formula, space group, case, method, remark, highest Γ-point phonon frequency [cm-1], expt.
tetragonal AIS, -, [100]–[001] shear strain: +4.5%, DFT-r2SCAN, without LO-TO splitting, 324, -
ordered Hg0.75Zn0.25Se0.25Te0.75, Cm, -, Stillinger-Weber (force field), without LO-TO splitting, 280, -
Zr2Te, P63/mmc, -, DFT-HSE06, without LO-TO splitting, 239, -
ordered WSe1.5Te0.5, P3m1, -3% isotropic strain within the (0001) plane, r2SCAN+rVV10, without LO-TO splitting, 312, -
CdGaAlSSe3, P1, -, DFT-PBEsol, without LO-TO splitting, 412, -
Rh3PtGa2, P2/m, +3% isotropic strain within the (001) plane, MACE-MPA-0 (machine-learned potential), without LO-TO splitting, 220, -
ordered In0.25Ga0.75P0.75As0.25, R3m, -, DFT-r2SCAN, without LO-TO splitting, 371, -
MgPtIn, F-43m, -, DFT-PBEsol, without LO-TO splitting, 233, -
Ni2AgZn, P4/mmm, external pressure of 6 GPa, vdW-DF2, without LO-TO splitting, 239, -
hafnium tetrachloride, I-42m, with the lattice vectors of TiCl4, rVV10, without LO-TO splitting, 371, -
V2Cu3, I4/mmm, -, DFT-r2SCAN, without LO-TO splitting, 272, -
BaSiS3, C2/m, -, DFT-r2SCAN, without LO-TO splitting, 588, -
KLaPbF6, P3, -, PET-MAD-S 1.6 (machine-learned potential), without LO-TO splitting, 385, -
Li2BaTiO4, I-42m, -0.75% uniaxial strain along [001], DFT-PBEsol, without LO-TO splitting, 713, -
MnCo, Pmma, external pressure of 4 GPa, MEAM (force field), without LO-TO splitting, 267, -
BiTeO, I4/mmm, -, DFT-PBEsol, without LO-TO splitting, 352, -
CsLiCdTe2, I-4m2, -, MACE-MPA-0+D3(BJ) (machine-learned potential), without LO-TO splitting, 284, -
PdMnO2, R-3m, with the lattice vectors of PdCoO2, DFT-r2SCAN, without LO-TO splitting, 705, -
YPd2Ga, P63/mmc, external pressure of 9 GPa, DFT-PBEsol, without LO-TO splitting, 223, -
MgPbF6, R-3, -, DFT-r2SCAN, without LO-TO splitting, 523, -
NiGaAl, F-43m, with the lattice vectors of CuGaAl, DFT-PBEsol, without LO-TO splitting, 262, -
S, Cmme, at 4 GPa, rVV10, without LO-TO splitting, 713, "S (orthorhombic S8, Fddd) at ambient pressure: highest zone-centre phonon 470 cm⁻¹ (powder, Raman)"
In4P3Sb, I-42m, -, PET-OMat-S (machine-learned potential), without LO-TO splitting, 302, -
GeBi4Te7, P-3m1, -1.6% uniaxial strain along [11-20], GFN1-xTB (tight binding), without LO-TO splitting, 196, -